Compound  Symmetry  System  Theory  Remark  Result  experiment
hexagonal KSrCO3F  #187  (0001) plane strained biaxially by -2%  HSE06@PBE  -  computed smallest direct gap 5.929 eV  unstrained KSrCO3F (P-6m2): optical gap = 6.36 eV (single crystal, UV transmission cut-off wavelength)
cubic TaMo  #221  -  DFT (PBE)  without LO-TO splitting  highest zone-center phonon frequency 220 cm-1  -
hexagonal InGaSe3  #194  -  DFT (PBEsol)  -  volume 24.6 Å³/atom  -
hexagonal Tl3F2Br  #187  -  PBE0@PBE  -  computed band gap 3.53 eV  -
hexagonal CeNiSn  #194  under 1.5 GPa  DFT (r2SCAN)  -  volume 21.6 Å³/atom  CeNiSn (Pnma) at ambient pressure: volume = 21.77 Å³/atom (diffraction)
trigonal GeSi5  #156  -  PBE0  -  computed band gap 2.01 eV  -
orthorhombic TiNbSiGe  #25  (001) plane strained biaxially by -2%  r2SCAN+rVV10  -  density of states within about 0.2 eV of the Fermi level 0.470 states/eV per atom  -
Hg2SeTe  R-3m  -  PET-OMat-S (machine-learned potential)  -  volume 26.8 Å³/atom  -
tetragonal TiWCoAl5  #123  -  RPBE  -  volume 15.0 Å³/atom  -
trigonal CrZr4NbN6  #164  at the lattice parameters of CrTi4NbN6  optB86b-vdW  -  net magnetic moment 0.14 μB/atom  -
trigonal WTiCN  #164  (0001) plane strained biaxially by +0.75%  DFT (r2SCAN)  doubtful: it includes the strain energy of another functional's geometry  energy relative to the unstrained cell -3.012 meV/atom  -
orthorhombic PdNiGeSi  #25  -  DFT (PBEsol)  -  formation energy -0.41 eV/atom  -
trigonal Y2NAs  #156  -  DFT (r2SCAN)  -  computed smallest direct gap 1.723 eV  -
LiZnPSe4  I-4  -  DFT (PBEsol)  -  elastic Debye temperature 192.2 K  -
rhombohedral GaInPSb  #160  +0.8% uniaxial deformation along [0001]  LAK  -  computed smallest direct gap 0.370 eV  -
tetragonal perovskite PbTiO3  -  -  hybrid DFT (HSE06)  doubtful: it includes the strain energy of another functional's geometry  energy relative to the Pm-3m structure -37.58 meV/atom  -
tetragonal TaVSe5  #107  under 1 GPa  DFT (PBEsol)  -  lattice constant a 6.573 Å; lattice constant c 11.49 Å; density 4.194 g/cm³; mean distance to the nearest neighbour 2.319 Å; shortest distance from Ta to its first shell of neighbours 2.345 Å; longest distance from Ta to its first shell of neighbours 2.444 Å  -
CdCl2  -  isolated sheet  hybrid DFT (HSE06)  -  computed smallest direct gap 5.049 eV  -
Al2SeS  P-6m2  -  PBE+D3(BJ)  -  volume 22.9 Å³/atom  -
hexagonal TaNbC2  #187  (11-20) plane strained biaxially by +2.4%  DFT (PBE)  -  density of states within about 0.2 eV of the Fermi level 0.875 states/eV per atom; mean Fermi velocity 3.234 10⁵ m/s; energy relative to the unstrained cell 25.41 meV/atom; mean in-plane stress, positive in tension 14.04 GPa  -
cubic HfCoSi  #216  -  MACE-MPA-0 (machine-learned potential)  -  formation energy -0.66 eV/atom  -
orthorhombic Zr2SiPb  #31  -3% axial strain along [010] at fixed cross-section  DFT (PBEsol)  -  mean distance to the nearest neighbour 2.725 Å; shortest distance from Si to its first shell of neighbours 2.688 Å; longest distance from Si to its first shell of neighbours 2.803 Å  -
In3SbSe3Te3  Pm  -  PBE+D3(BJ)  -  mean distance from the In site to its 6 nearest neighbours 2.942 Å  -
ZrNCl  -  isolated sheet, under an in-plane biaxial strain of +1.2%  WC  -  electron affinity 4.74 eV  -